DFT results

## Al1 Hf2 O1 (P63/mmc, no. 194)
r2SCAN+rVV10 results
cell volume per atom: 15 Å³ per atom

## Ir3Ni4 (C2/m)
PET-OMat-S (machine-learned potential) results
formation energy per atom: 0.0 eV/atom

## Bi2 Hg1 Sn1 (P42/mmc, no. 131)
DFT (PBEsol) results
formation energy per atom: 0.1 eV/atom

## Hf1 O6 Pt1 Sr2 (Fm-3m, no. 225), at 5 GPa
r2SCAN meta-GGA results
E_onset (α = 10 μm⁻¹): 4.335 eV
reflectivity R(λ = 589 nm): 15.76 %
589 nm refractive index: 2.316
extinction coefficient k at 589 nm: 0.000
193 nm refractive index: 2.521
extinction coefficient k at 193 nm: 1.177

## Se2 W5 (I4/mmm, no. 139)
r2SCAN+D3(BJ) results
incompressibility: 119 GPa

## F4 Ni1 Sr1 (Cmcm, no. 63), on the lattice of SrHgF4
DFT (PBEsol) results
max. atomic spin moment m_s: 1.728 μB

## In2 K1 O2 Tl1 (Cm, no. 8), at 8 GPa
TPSS results
DOS within ~0.2 eV of E_F: 0.120 states/eV per atom

## As1 Ga4 N2 Sb1 (P-4m2, no. 115)
SCAN results
calculated energy band gap: 0.0 eV

## Cd1 H4 K2 (I4/mmm, no. 139), on the lattice of K2MgH4
DFT-LDA results
calculated energy band gap: 0.6 eV

## ordered Mg0.5Zn0.5Se (R3m, no. 160)
SevenNet-0 (machine-learned potential) results
G_VRH: 19.03 GPa
Young's modulus (Voigt–Reuss–Hill average): 50.73 GPa
elastic stiffness coefficient c11: 80.75 GPa
elastic stiffness coefficient c12: 37.25 GPa
elastic stiffness coefficient c13: 31.91 GPa
elastic stiffness coefficient c33: 93.23 GPa

## Ge1 Ti1 Zr1 (P-62m, no. 189)
vdW-DF2 results
cell volume per atom: 20 Å³ per atom

## La1 Lu2 O6 Y1 (P4/mmm, no. 123)
mBEEF results
direction-averaged hole mass m_h (harmonic mean): 0.770 mₑ

## Se1 Sn1 (I4/m, no. 87)
DFT (PBEsol) results
cell volume per atom: 32 Å³ per atom
lab value: Se1 Sn1 (Fm-3m): volume = 27.27 Å³/atom (diffraction)

## Ni5CuSb2 (R-3m)
DFT (PBEsol) results
remark: without LO-TO splitting
highest phonon wavenumber at q = 0 (without LO–TO splitting): 231 cm-1

## Al1 Ga4 N1 P4 (P1, no. 1), -0.8% biaxial strain in the (001) plane
vdW-DF results
calculated lowest direct bandgap: 1.821 eV

## Fe3PtNi2 (Cmmm)
SCAN results
DOS within ~0.2 eV of E_F: 0.538 states/eV per atom
spin polarization ratio near the Fermi energy: -46.81 %
max. atomic spin moment m_s: 3.000 μB

## Ti2TaVGe2 (Immm)
r2SCAN meta-GGA results
mass per unit volume: 8.241 g/cm³
mean nearest-neighbour distance: 2.618 Å
unit-cell parameter a: 3.492 Å
unit-cell parameter b: 3.872 Å
unit cell dimension c: 14.09 Å
mean distance d_avg of the 5 nearest atoms from the Ti site: 2.650 Å

## Ge2 Mo1 Ta1 Zr2 (Pmc21, no. 26)
vdW-DF-C09 results
remark: doubtful: it includes the strain energy of another functional's geometry
formation energy per atom: -0.7 eV/atom

## Cd1 Mn1 Se2 (Cm, no. 8), -0.8% biaxial strain in the (001) plane
DFT (PBEsol) results
net spin moment: 0.0 Bohr magnetons per atom

## CaCu4As2 (R-3m)
DFT (PBEsol) results
DOS within ~0.2 eV of E_F: 0.215 states/eV per atom

## In2 Sb7 (P-31m, no. 162)
DFT (PBEsol) results
cell volume per atom: 27 Å³ per atom

## Br4 Cl1 Cs2 In1 (I4mm, no. 107)
DFT-LDA results
remark: doubtful: it includes the strain energy of another functional's geometry
formation energy per atom: -1.6 eV/atom

## In4 Ir1 Sc5 (P4/mmm, no. 123)
SCAN+rVV10 results
remark: doubtful: it includes the strain energy of another functional's geometry
formation energy per atom: -0.7 eV/atom

## Cs2RbTl3I6 (C2/m), -1.2% biaxial strain in the (001) plane
HSE06 hybrid DFT results
unit-cell parameter a: 8.960 Å
unit-cell parameter b: 15.51 Å
unit cell dimension c: 9.177 Å
mass per unit volume: 4.754 g/cm³
mean nearest-neighbour distance: 3.617 Å
distance from cesium to the closest atom in its first coordination shell: 3.823 Å

## Al3 Ga2 Hg3 Pd1 (P-62m, no. 189)
optB88-vdW results
cell volume per atom: 20 Å³ per atom

## C2H5O3Re (P21/c, no. 14), at 4.5 GPa
SG4 results
calculated lowest direct bandgap: 3.485 eV

## Bi2 S2 Sb1 (C2/m, no. 12)
HSE06 hybrid DFT results
distance from antimony to the closest atom in its first coordination shell: 2.804 Å
longest center-to-vertex distance in the Sb coordination polyhedron: 3.687 Å

## Ca1 N4 Sr1 Ti2 (P4mm, no. 99)
HSE06 hybrid DFT results
calculated lowest direct bandgap: 1.969 eV

## Co2 Ga2 Se5 (P-3m1, no. 164), on the lattice of Mn2Ga2Se5
rVV10 results
mean nearest-neighbour distance: 2.512 Å
mean distance d_avg of the 6 nearest atoms from the Co site: 2.595 Å

## As2Se5 (C2/m)
TM results
DOS within ~0.2 eV of E_F: 0.053 states/eV per atom

## Al1 In4 P4 Sb1 (Imm2, no. 44), at 2 GPa
MGGAC results
median energy of optical transitions: 4.923 eV

## C1 Hf2 Pb1 (P63/mmc, no. 194)
HSE06 hybrid DFT results
remark: doubtful: it includes the strain energy of another functional's geometry
formation energy per atom: -0.8 eV/atom